DFT results

With PET-OMAD-S (machine-learned potential), we obtain for SrGaN (strontium gallium nitride) [P4/nmm] a volume per atom of 18.1 A^3/atom.
With DFT-HSE06, we obtain for MnCu3O4 [Fmmm] (remark: doubtful) a volume per atom of 11.3 A^3/atom.
With DFT-r2SCAN, we obtain for ScCo2Ga3 intermetallic [Cmcm] a volume per atom of 14.5 A^3/atom.
Calculations on TaMoSi (tantalum molybdenum silicide) [Ima2] with DFT-PBEsol yield a volume per atom of 15.0 A^3/atom.
Calculations on BaSr5N3H3 [P31m] with DFT-PBEsol yield a volume per atom of 19.4 A^3/atom.
With rev-vdW-DF2, we obtain for TaSnS4 (tantalum tin sulfide) [C2/m] a volume per atom of 22.1 A^3/atom.
With r²SCAN-L, we obtain for tetragonal GeS2 [I-42d] a volume per atom of 24.0 A^3/atom. Measurements on GeS2 (I-42d) find a volume of 22.88 Å³/atom (diffraction).
Calculations on Mg2Si (magnesium silicide) [P-62m] with PET-MAD-S 1.6 (machine-learned potential) yield a volume per atom of 19.4 A^3/atom. As measured, Mg2Si (Fm-3m) has a volume of 21.22 Å³/atom (diffraction).